DFT results

Task: estimate the r²SCAN result for ordered K0.5Na0.5AlH4 in #148.
Answer: net magnetic moment 0.00 μB/atom

Q: What does r²SCAN give for HfTaW6Mo in P-3m1?
A: The volume is 16.5 Å³/atom.

Q: What does r²SCAN give for Ca3ZnAlAs4 in #5?
A: The formation energy is -1.01 eV/atom.

Q: What does r²SCAN+U give for SrNiTeO6 in #182?
A: The density is 5.17 g/cm³ and the energy above competing phases is 1 meV/atom.

Q: What does r²SCAN give for Eu2MgCl6 in #147?
A: The net magnetic moment is 1.56 μB/atom.

Task: estimate the HSE06 result for Na4Ba3N in #176.
Answer: computed band gap 0.00 eV

Task: estimate the r²SCAN result for YAs2P3 in P21/m.
Answer: volume 21.7 Å³/atom

Task: estimate the r²SCAN+rVV10 result for TlCr3O8 in #12.
Answer: formation energy -1.90 eV/atom

Task: estimate the r²SCAN+rVV10 result for rhombohedral chromium triiodide.
Answer: computed band gap 1.32 eV
As measured, CrI3 (R-3) has an optical gap of 1.51 eV (film, 2 layers, 10 K, transmission absorption spectroscopy).

Task: estimate the r²SCAN result for RbGa15O23 in #166 (non-spin-polarized).
Answer: formation energy -2.05 eV/atom

Q: What does r²SCAN give for Ca3MoO6 in #148?
A: The formation energy is -2.94 eV/atom.

Q: What does r²SCAN give for FeOsO4 in #65?
A: The net magnetic moment is 0.40 μB/atom.

Task: estimate the PBE force theorem result for O'3-NaNiO2 in C2/m (transition: Néel).
Answer: Curie-Weiss temperature by the force theorem 35 K
When NaNiO2 (C2/m) is measured, the Curie-Weiss temperature is 36 K (from the magnetic susceptibility, on a powder).

Task: estimate the r²SCAN+rVV10 result for K2MnBr6 in I4/m.
Answer: density 3.90 g/cm³, energy above competing phases -32 meV/atom and cohesive energy 2.93 eV/atom

Q: What does PBE give for PrPd3O4 in #223?
A: The volume is 13.1 Å³/atom.

Task: estimate the r²SCAN+U result for CsNiO2 in Cmce.
Answer: volume 20.5 Å³/atom

Q: What does PBE give for CrAsSe in P213?
A: The formation energy is -0.29 eV/atom.

Task: estimate the derived from G0W0 with the Wannier-Mott model (from r²SCAN) result for antiperovskite Mg3PN.
Answer: computed mismatch between the optical gap and 3.1 eV 0.28 eV

Task: estimate the r²SCAN result for LaNiGa2 in #65.
Answer: net magnetic moment 0.00 μB/atom

Q: What does HSE06 give for BaSn2 in P-3m1?
A: The computed band gap is 0.00 eV.

Q: What does r²SCAN give for FeO(OH) in Pna21?
A: The computed band gap is 1.49 eV.

Q: What does r²SCAN give for Mg3Hf3Os2In2 in #123?
A: The shear modulus is 36 GPa and the Young's modulus is 95 GPa.

Task: estimate the r²SCAN result for uranium antimonide in #221.
Answer: formation energy -0.58 eV/atom
As measured, USb (Fm-3m) has a formation enthalpy of -138.5 kJ/mol (298.15 K, direct reaction calorimetry).

Q: What does HSEsol give for Li4BaMgTe4 in #10?
A: The computed band gap is 2.41 eV.